We ran HSE06 hybrid DFT on orthorhombic BaCaPb4 (Pnma) (+3% biaxial strain in the (010) plane) and found that its volume is 35 Å³ per atom.
When monoclinic Ag2Nb2SeS5 (Cm) is calculated with r2SCAN meta-GGA, the volume is 19 Å³ per atom.
We ran r2SCAN meta-GGA on tetragonal BaAgPO4 (I-4) and found that its volume is 19 Å³ per atom.
When tetragonal AgNaAl2Te4 (I-4) is calculated with AM05, the volume is 32 Å³ per atom.
We ran r2SCAN+rVV10 on tetragonal Ta4VTi5 (P4/mmm) and found that its volume is 17 Å³ per atom.
We ran DFT-LDA on tetragonal Mg2SnS4 (I-42m) (+1.2% biaxial strain in the (100) plane) and found that its volume is 24 Å³ per atom.
We ran DFT (PBEsol) on tetragonal NiAu2 (I4/mmm) (remark: doubtful: it relaxed to a cell whose proportions differ from the given one's by over 8%) and found that its volume is 15 Å³ per atom.
We ran AM05 on cubic potassium hexachlorostannate and found that its volume is 30 Å³ per atom. When it is measured, the volume is 27.64 Å³/atom (diffraction).
We ran GAM on rhombohedral Na5CuAs2 (R-3m) and found that its volume is 25 Å³ per atom.
When cubic SrHfSn2O6 (F-43m) is calculated with MACE-MPA-0 (machine-learned potential), the volume is 14 Å³ per atom.
We ran vdW-DF2 on tetragonal RuMoS4Cl (P4/nmm) and found that its volume is 25 Å³ per atom.
When tetragonal URh2Ge2 (I4/mmm) is calculated with HSE06 hybrid DFT, the volume is 18 Å³ per atom.
We ran MACE-MPA-0 (machine-learned potential) on orthorhombic Pd5AuCu8 (Amm2) (at 2.5 GPa) and found that its volume is 13 Å³ per atom.
We ran r2SCAN meta-GGA on AgCd (Pm-3m) (+1.5% biaxial strain in the (001) plane) and found that its volume is 19 Å³ per atom. Experiment gives unstrained AgCd (Pm-3m) a volume of 18.46 Å³/atom (diffraction).
When tetragonal SrPt2PbGe (P4/nmm) is calculated with r2SCAN+SOC, the volume is 22 Å³ per atom.
When tetragonal Pb2HFBr2 (P-4m2) is calculated with HSE06 hybrid DFT, the volume is 23 Å³ per atom.